Computed values

Formula & Space group & Method & Result & lab value \\
\hline
AlAuScLi & F$\bar{4}$3m, no. 216 & PBEsol & second-order elastic constant C$_{44}$ 90.40 GPa; Poisson's ratio (Voigt–Reuss–Hill average) 0.240; polycrystalline longitudinal sound velocity 5.078 km/s; isotropic aggregate V$_S$ 2.972 km/s; Debye temperature derived from elastic moduli 388.3 K & - \\
ZnPd$_2$Mg$_6$ & P$\bar{3}$m1, no. 164 & PET-MAD-S 1.6 (machine-learned potential) & second-order elastic constant C$_{44}$ 18.00 GPa; Poisson's ratio (Voigt–Reuss–Hill average) 0.324; polycrystalline longitudinal sound velocity 4.613 km/s; isotropic aggregate V$_S$ 2.355 km/s; Debye temperature derived from elastic moduli 301.0 K & - \\
GaAlSc$_2$N$_4$ & R3m, no. 160 & PET-OMat-S (machine-learned potential) & second-order elastic constant C$_{44}$ 107.9 GPa; Poisson's ratio (Voigt–Reuss–Hill average) 0.247; polycrystalline longitudinal sound velocity 8.683 km/s; isotropic aggregate V$_S$ 5.035 km/s; Debye temperature derived from elastic moduli 764.1 K & - \\
YZrCu2Ga2 & P-6m2 & PET-MAD-S 1.6 (machine-learned potential) & second-order elastic constant C$_{44}$ 62.48 GPa; Poisson's ratio (Voigt–Reuss–Hill average) 0.242; polycrystalline longitudinal sound velocity 4.982 km/s; isotropic aggregate V$_S$ 2.905 km/s; Debye temperature derived from elastic moduli 367.1 K & - \\
ZnNa$_2$GeTe$_4$ & I$\bar{4}$, no. 82 & PET-OMat-S (machine-learned potential) & second-order elastic constant C$_{44}$ 10.88 GPa; Poisson's ratio (Voigt–Reuss–Hill average) 0.350; polycrystalline longitudinal sound velocity 2.651 km/s; isotropic aggregate V$_S$ 1.274 km/s; Debye temperature derived from elastic moduli 130.4 K & - \\
In$_5$P$_2$As$_3$ & I$\bar{4}$m2, no. 119 & PET-OMAD-S (machine-learned potential) & second-order elastic constant C$_{44}$ 36.13 GPa; Poisson's ratio (Voigt–Reuss–Hill average) 0.296; H$_V$ (empirical estimate) 4.054 GPa; polycrystalline longitudinal sound velocity 4.191 km/s; isotropic aggregate V$_S$ 2.255 km/s; Debye temperature derived from elastic moduli 249.6 K & - \\
NaRhS2 & R-3m & PET-MAD-S 1.6 (machine-learned potential) & second-order elastic constant C$_{44}$ 34.92 GPa; Poisson's ratio (Voigt–Reuss–Hill average) 0.269; polycrystalline longitudinal sound velocity 5.274 km/s; isotropic aggregate V$_S$ 2.963 km/s; Debye temperature derived from elastic moduli 377.4 K & - \\
CdKSb & P4/nmm, no. 129 & PET-OMAD-S (machine-learned potential) & second-order elastic constant C$_{44}$ 10.28 GPa; Poisson's ratio (Voigt–Reuss–Hill average) 0.264; polycrystalline longitudinal sound velocity 2.858 km/s; isotropic aggregate V$_S$ 1.619 km/s; Debye temperature derived from elastic moduli 170.7 K & longitudinal speed of sound 2.688 km/s (tetragonal, ceramic, 300 K, ultrasonic echometer), transverse speed of sound 1.565 km/s (tetragonal, ceramic, 300 K, ultrasonic echometer) \\
Co$_3$SnGe$_2$ & P6/mmm, no. 191 & PET-OMat-S (machine-learned potential) & second-order elastic constant C$_{44}$ 66.16 GPa; Poisson's ratio (Voigt–Reuss–Hill average) 0.265; polycrystalline longitudinal sound velocity 5.553 km/s; isotropic aggregate V$_S$ 3.139 km/s; Debye temperature derived from elastic moduli 423.2 K & - \\
PbGe$_3$Si$_8$ & P3m1, no. 156 & PET-OMAD-S (machine-learned potential) & second-order elastic constant C$_{44}$ 33.43 GPa; Poisson's ratio (Voigt–Reuss–Hill average) 0.275; polycrystalline longitudinal sound velocity 5.526 km/s; isotropic aggregate V$_S$ 3.079 km/s; Debye temperature derived from elastic moduli 364.4 K & - \\
RhCaSi$_3$ & I4mm, no. 107 & PET-OMAD-S (machine-learned potential) & second-order elastic constant C$_{44}$ 44.80 GPa; Poisson's ratio (Voigt–Reuss–Hill average) 0.348; polycrystalline longitudinal sound velocity 5.775 km/s; isotropic aggregate V$_S$ 2.786 km/s; Debye temperature derived from elastic moduli 363.7 K & - \\
Cd$_4$SSe$_2$Te & R3m, no. 160 & PBEsol & second-order elastic constant C$_{44}$ 12.85 GPa; Poisson's ratio (Voigt–Reuss–Hill average) 0.364; polycrystalline longitudinal sound velocity 3.551 km/s; isotropic aggregate V$_S$ 1.642 km/s; Debye temperature derived from elastic moduli 180.0 K & - \\
Pt$_4$ScY$_3$ & P4/mmm, no. 123 & PBEsol & second-order elastic constant C$_{44}$ 44.46 GPa; Poisson's ratio (Voigt–Reuss–Hill average) 0.351; polycrystalline longitudinal sound velocity 4.017 km/s; isotropic aggregate V$_S$ 1.924 km/s; Debye temperature derived from elastic moduli 238.4 K & - \\
Sc2PtAg & P4/mmm & PET-OMat-S (machine-learned potential) & second-order elastic constant C$_{44}$ 44.33 GPa; Poisson's ratio (Voigt–Reuss–Hill average) 0.339; polycrystalline longitudinal sound velocity 4.133 km/s; isotropic aggregate V$_S$ 2.040 km/s; Debye temperature derived from elastic moduli 254.3 K & - \\
Zn$_6$HgCdTe$_8$ & P3m1, no. 156 & PET-MAD-S 1.6 (machine-learned potential) & second-order elastic constant C$_{44}$ 17.14 GPa; Poisson's ratio (Voigt–Reuss–Hill average) 0.300; polycrystalline longitudinal sound velocity 3.471 km/s; isotropic aggregate V$_S$ 1.856 km/s; Debye temperature derived from elastic moduli 198.3 K & - \\
CaRbCO$_3$F & P$\bar{6}$m2, no. 187 & SevenNet-0+D3(BJ) (machine-learned potential) & second-order elastic constant C$_{44}$ 18.26 GPa; Poisson's ratio (Voigt–Reuss–Hill average) 0.302; polycrystalline longitudinal sound velocity 5.147 km/s; isotropic aggregate V$_S$ 2.741 km/s; Debye temperature derived from elastic moduli 367.9 K & - \\